First-principles data

Formula, Space group, Case, Functional, Remark, Result, expt.
CuIn, R-3m, -, GGA-PBE, doubtful, average electron speed at the Fermi level 10.63 10⁵ m/s, -
Ti2W2C3Si, "P-3m1, #164", sheared by +3.6% between the [11-20] and [1-100] axes, GGA-PBEsol, -, density of electronic states g(E) within roughly 0.4 eV on either side of the Fermi level 0.401 states/eV per atom; E(ε) − E(0) 6.013 meV per atom; shear stress τ 4.796 GPa, -
BeMgSe2, "P63mc, #186", -, PBEsol+D3(BJ), -, conduction-band effective mass 0.20 m₀, -
GaAu2Gd2P, "P-6m2, #187", -, GGA-PBEsol, -, net magnetization 2.4 μB/atom, -
NiPdGe2, "Pmn21, #31", "+2.4% [010] uniaxial strain, lateral dimensions fixed", GGA-PBEsol, -, mean nearest-neighbour distance 2.420 Å; minimum first-shell distance around Ge 2.416 Å; longest Ge bond length in the first coordination shell 2.933 Å, -
rock-salt NbC, Fm-3m, -, SCAN, without LO-TO splitting, highest phonon wavenumber at q = 0 (without LO–TO splitting) 520 cm-1, "zone-centre TO phonon 17 THz, or 567 cm⁻¹ (zone-centre optical mode, TO and LO not distinguished)"
4H-silicon, -, biaxially strained by +3% in the (11-20) plane, GGA-PBEsol, -, cell length a 3.912 Å; lattice constant c 12.98 Å; density 2.217 g cm⁻³; mean nearest-neighbour distance 2.373 Å; minimum first-shell distance around Si 2.373 Å; longest Si bond length in the first coordination shell 2.428 Å, "unstrained Si (4-layer polytype, P63/mmc): a = 3.837, c = 12.586 Å (synchrotron X-ray diffraction); unstrained Si (phase not stated): density 2.33 g/cm³ (p+ diffused layer)"
Ag2Na3F5, "Immm, #71", [001] axis strained uniaxially by -2%, PET-MAD-S 1.6 (machine-learned potential), -, volume 13 Å³/atom, -
Ga2SeTe2, -, "ultrathin sheet, in the unit cell of Sb2SeTe2", LDA (VWN), doubtful, density of electronic states g(E) within roughly 0.2 eV on either side of the Fermi level 0.724 states/eV per atom, -
zirconium diselenide (ZrSe2), -, "ultrathin sheet, uniaxial ε = +2.4% along the shortest lattice translation", GGA-PBE, -, "E(ε) − E(0) 4.375 meV per atom; σ_2D (uniaxial, tensile positive) 1.386 N/m", -
wurtzite indium arsenide, -, biaxially strained by -1% in the (0001) plane, GFN1-xTB (tight binding), without LO-TO splitting, highest phonon wavenumber at q = 0 (without LO–TO splitting) 237 cm-1, "InAs (P63mc): highest zone-centre phonon 217.2 cm⁻¹ (nanostructure, 78 K, Raman scattering)"
Fe2Co2MnNi, P4/mmm, on the lattice of Fe2Co2PtNi, AM05, -, density of electronic states g(E) within roughly 0.2 eV on either side of the Fermi level 0.944 states/eV per atom; spin polarization P close to the Fermi level -60.68 %; maximum local spin moment 3.243 μB, -
SnLa2SrO6, "P21/c, #14", -, GGA-PBEsol, -, computed E_g (direct) 1.879 eV, -
scandium(III) telluride (Sc2Te3), -, "ultrathin sheet, uniaxial ε = -2% along the shortest lattice translation", PET-MAD-S 1.6 (machine-learned potential), without LO-TO splitting, highest phonon wavenumber at q = 0 (without LO–TO splitting) 255 cm-1, -
ZrSi2N4, "R3m, #160", -, r²SCAN, doubtful: it includes the strain energy of another functional's geometry, formation energy from the elements -1.0 eV per atom, -
wurtzite indium phosphide, -, -, revPBE+D3(BJ), -, Hill-averaged shear modulus G_H 30.43 GPa; modulus of elasticity (Hill average) 79.29 GPa; c11 110.8 GPa; c12 50.40 GPa; c13 37.28 GPa, "InP (F-43m): shear modulus 34 GPa; InP (zincblende, F-43m): Young's modulus 92 GPa (single crystal, 300 K, any direction within (111) plane, derived from measured elastic constants, ultrasound velocity)"
Ge3Si, "C2/m, #12", -, r²SCAN, -, computed E_g (direct) 0.644 eV, -
Ti2TaHfSi4, "Pmm2, #25", -, TPSS, -, computed band gap 0.0 eV, -
2H-gallium arsenide, -, -, r²SCAN+D3(BJ), -, bulk elastic modulus 77 GPa, "GaAs (F-43m): bulk modulus 74.8 GPa (single crystal, 300 K, from single-crystal elastic constants)"
Cu3Ba2LuO6, "P4/mmm, #123", -, DFT-LDA, -, density of electronic states g(E) within roughly 0.4 eV on either side of the Fermi level 0.387 states/eV per atom, -
Ti3Mo3Si5, Cm, at 6 GPa, GGA-PBE, -, density of electronic states g(E) within roughly 0.4 eV on either side of the Fermi level 0.646 states/eV per atom, -
PbHfBa2O6, "P4/mmm, #123", -, r²SCAN, -, computed band gap 0.9 eV, -
GaInP2, "P3m1, #156", -, GGA-PBEsol, -, direction-averaged hole mass m_h (harmonic mean) 0.161 m₀, -
Cr4AlCuS8, "F-43m, #216", biaxially strained by +1.5% in the (001) plane, DFT-LDA, -, net magnetization 0.9 μB/atom, -
hexagonal zinc sulphide, -, B4-type starting model, HSE06@PBE, -, computed band gap 3.2 eV, "band gap 3.91 eV (2H, 2 K, gap at Gamma)"
AgNaCl2, "P-3m1, #164", biaxially strained by -2.25% in the (0001) plane, DFT-LDA, doubtful, direction-averaged hole mass m_h (harmonic mean) 1.229 m₀, -
Al4P2AsSb, "Cm, #8", -, GGA-PBE, -, formation energy from the elements -0.4 eV per atom, -
TiKPCl, "R3m, #160", [0001] axis strained uniaxially by -4.5%, GGA-PBEsol, -, mean transverse strain ε_trans 1.539 %, -
SnSi7, P-43m, -, GGA-PBE, -, computed band gap 0.2 eV, -
alpha-germanium nitride, -, [0001] axis strained uniaxially by +1%, GGA-PBE, -, computed E_g (direct) 2.025 eV, -
MoTi3Si4, "Pmmm, #47", -, vdW-DF-cx, -, density of electronic states g(E) within roughly 0.2 eV on either side of the Fermi level 0.600 states/eV per atom, -
Sn3GeO8, "P2, #3", [010] axis strained uniaxially by +2%, GGA-PBEsol, -, cell length a 4.605 Å; lattice constant b 5.766 Å; lattice constant c 5.126 Å; density 6.795 g cm⁻³; mean nearest-neighbour distance 1.969 Å; minimum first-shell distance around O 1.893 Å, -